1. Fe$_4$CoPtNi$_4$ (space group Pm): MACE-MPA-0 (machine-learned potential) cell volume per atom 11.9 Å3/atom
2. W$_3$Ni$_2$Al$_4$ (space group C222), P = 2.5 GPa: PBEsol D(E) averaged from about 0.2 eV below to about 0.2 eV above E$_F$ 0.726 states/eV per atom
3. MgBrI (space group P3m1), +1.6% uniaxial strain along [11-20]: PBE+D3(BJ) (remark: without LO-TO splitting) ω$_{max}$(Γ) 275 cm⁻¹
4. cubic InN: PET-OMat-S (machine-learned potential) cell volume per atom 16.1 Å3/atom; vs lab value: InN (P63mc): volume 15.39 Å³/atom (diffraction)
5. Fe$_2$PdNi (space group P4/mmm): EAM (force field) compression modulus 147 GPa
6. Al2GaInO6 (space group Cm), under biaxial strain of +4.5% in the (100) plane: PBE+D3(BJ) (remark: doubtful) hole conductivity effective mass (directional harmonic mean) 3.078 mₑ
7. HfWN$_2$ (space group P$\bar{6}$): PBEsol lowest Γ-point phonon frequency excluding acoustic modes (imaginary reported as negative) 140.4 cm⁻¹
8. GeSc2SeTe3 (space group Imm2), +0.8% uniaxial strain along [010]: r2SCAN unit-cell parameter a 5.772 angstrom, lattice parameter b 5.865 angstrom, lattice parameter c 11.70 angstrom, mass per unit volume 5.237 g/cm^3, average nearest-neighbor distance ⟨d$_{NN}$⟩ 2.794 angstrom, shortest Ge–X distance (X in the first shell) 2.820 angstrom
9. YGa$_3$Al$_2$N$_6$ (space group Cm): r2SCAN hole conductivity effective mass (directional harmonic mean) 1.162 mₑ
10. Ta$_3$TiC$_4$ (space group Cmmm): PBEsol D(E) averaged from about 0.2 eV below to about 0.2 eV above E$_F$ 0.313 states/eV per atom
11. Hf$_2$TiMoSi$_2$ (space group P2$_1$/m), -2.4% biaxial strain parallel to (010): PBE net spin moment 0.10 Bohr magnetons per atom
12. CdCl2, sheet, -1% biaxial strain in its plane: HSE06 CBM depth below vacuum 3.31 eV
13. MgCd$_2$Zn$_5$Se$_8$ (space group P3m1): PBEsol (remark: doubtful: it includes the strain energy of another functional's geometry) formation energy from the elements -0.67 eV atom⁻¹
14. CaSnF$_4$ (space group P4/nmm): LDA (remark: doubtful: it includes the strain energy of another functional's geometry) formation energy from the elements -3.22 eV atom⁻¹
15. Ti5Nb (space group Pmm2): r2SCAN calculated band gap 0.00 eV
16. β-Si$_3$N$_4$ (space group P6$_3$/m), under uniaxial strain of +1.5% in the [0001] direction, other dimensions fixed: HSE06@PBE calculated min. direct gap 5.818 eV; vs lab value: unstrained Si3N4 (cubic spinel, Fd-3m): band gap 4.8 eV (powder, soft X-ray absorption and emission spectroscopy)